DFT results

formula	symmetry	case	method	remark	result	expt.
rhombohedral In6WO12	R-3	+2.4% uniaxial strain along [0001]	HSE06@PBE	-	calculated band gap E_g 3.45 eV	-
orthorhombic Zn6Hg2S6TeSe	Imm2	+1.6% biaxial strain in the (001) plane	r2SCAN	-	electron effective mass 0.13 m_e	-
monoclinic Ag3CrH6	C2/m	-	PBEsol	-	cell volume per atom 9.2 Å3/atom	-
cubic EuAg4Sn	F-43m	-	PBEsol	-	magnetization M 1.15 μB/atom	-
tetragonal Cs2SiCl5Br	I4mm	-	r2SCAN+D3(BJ)	-	electron effective mass 0.64 m_e	-
ZnTi4In5	P4/mmm	-	r2SCAN	-	formation energy per atom -0.15 eV atom⁻¹	-
monoclinic ZrMoWO8	Cm	+0.75% uniaxial strain along [010]	GLLB-SC	doubtful	electron effective mass 1.25 m_e	-
orthorhombic KLiSeO4	Imm2	Imm2 order	r2SCAN	doubtful: a missing or small moment may come from starting with too little spin, or none	formation energy per atom -1.24 eV atom⁻¹	-
trigonal Ga5Al3TeSe7	P3m1	-2.25% biaxial strain in the (0001) plane, other dimensions held	PET-OMat-S+D3(BJ) (machine-learned potential)	-	strain energy E_s 9.311 meV atom⁻¹; half-trace of the in-plane stress tensor (compression negative) -2.767 GPa	-
Pd3Fe	P63/mmc	-	r2SCAN	-	electronic density of states near the Fermi level (within about 0.2 eV) 0.488 states/eV per atom; spin polarisation near the Fermi level -40.40 %; largest local spin magnetic moment μ_spin 3.499 μB	Pd3Fe (AuCu3 type, Pm-3m): ordered moment 2.73 μB (for Fe, literature value, atomic order possibly incomplete)
tetragonal Rb2Li2SeTe	P4mm	-	HSE06	-	calculated lowest direct band-gap energy E_dir 3.107 eV	-
triclinic C28H24N2O4S4	P-1	at 2 GPa	optB88-vdW	-	electron effective mass 1.72 m_e	-
LiIn3P2Te2	P-4m2	-	LDA	-	formation energy per atom -0.38 eV atom⁻¹	-
tetragonal ZrGeSi4N8	I-4	-	HSE06	-	calculated band gap E_g 3.99 eV	-
cubic K2BiRuO6	Fm-3m	-	PBEsol	-	electronic density of states near the Fermi level (within about 0.2 eV) 0.543 states/eV per atom; spin polarisation near the Fermi level 64.69 %; Voigt–Reuss–Hill shear modulus 48.48 GPa; aggregate Young's modulus Y (VRH) 126.3 GPa; second-order elastic constant C11 239.7 GPa; second-order elastic constant C12 40.28 GPa	-
Hf4NiSb	P4/mcc	-	SevenNet-0 (machine-learned potential)	-	cell volume per atom 20.2 Å3/atom	-
tetragonal Sn2TeO5	P-421c	-	PBEsol	-	calculated lowest direct band-gap energy E_dir 0.835 eV	-
orthorhombic ordered Sn0.6Ge0.4	Imm2	-0.5% uniaxial strain along [001]	r2SCAN	-	electronic density of states near the Fermi level (within about 0.2 eV) 0.056 states/eV per atom; strain energy E_s 0.159 meV atom⁻¹; stress along the uniaxial loading direction (positive for tension) -0.294 GPa	-
monoclinic Si3CO8	C2	-	HSE06	-	calculated band gap E_g 8.00 eV	-
AuC2N3	Cmcm	-	rev-vdW-DF2	-	cell volume per atom 14.0 Å3/atom	-
delafossite ScCuO2	R-3m	+4.5% biaxial strain in the (0001) plane	r2SCAN	-	cell volume per atom 13.7 Å3/atom	unstrained ScCuO2 (R-3m): volume 12.75 Å³/atom (diffraction)
hexagonal Bi2Ge3O9	P63/m	+0.5% biaxial strain in the (0001) plane	HSE06	-	calculated band gap E_g 4.50 eV	-
trigonal ordered Ga0.5Al0.5As	P3m1	-	TM	-	m_h* (harmonic average over directions) 0.211 m_e	-
trigonal FePtSe	P-3m1	on the lattice of FeNiSe	SOGGA	-	reflectance (589 nm) 60.42 %; refractive index at 589 nm 2.600; Im(ñ) at 589 nm 3.649; refractive index at 193 nm 1.715; Im(ñ) at 193 nm 2.068	-
tetragonal SrIr2Si2	I4/mmm	-1.5% uniaxial strain along [100]	PBEsol	-	cell volume per atom 17.4 Å3/atom	-
cubic ordered Zr0.25Ti0.75N	Pm-3m	-	PBEsol	-	cell volume per atom 10.0 Å3/atom	-
orthorhombic ordered Ta0.5Nb0.5As	Imm2	+2.4% biaxial strain in the (001) plane	LDA	-	strain energy E_s 19.71 meV atom⁻¹; half-trace of the in-plane stress tensor (compression negative) 7.609 GPa	-
orthorhombic TiMo3Se6Te2	Imm2	+1.5% biaxial strain in the (010) plane	r2SCAN+D3(BJ)	-	cell volume per atom 22.4 Å3/atom	-
monoclinic NaMg2AlSeS3	Cm	+2% biaxial strain in the (010) plane, other dimensions held	GLLB-SC	doubtful	m_h* (harmonic average over directions) 2.236 m_e	-
trigonal Rh2Al2Si	P-3m1	-	MACE-MPA-0 (machine-learned potential)	-	Voigt–Reuss–Hill shear modulus 73.32 GPa; aggregate Young's modulus Y (VRH) 193.2 GPa; second-order elastic constant C11 262.7 GPa; second-order elastic constant C12 149.2 GPa; second-order elastic constant C13 121.3 GPa; second-order elastic constant C33 279.6 GPa	-
monoclinic La6GeTe3S2	C2/m	-1.2% uniaxial strain along [010]	r2SCAN	-	cell volume per atom 30.6 Å3/atom	-
LiAlSe2	I-42d	-0.8% uniaxial strain along [100]	DD-RSH-CAM	-	calculated lowest direct band-gap energy E_dir 4.582 eV	unstrained LiAlSe2 (Pna21): band gap 3.6 eV (powder, optical band gap)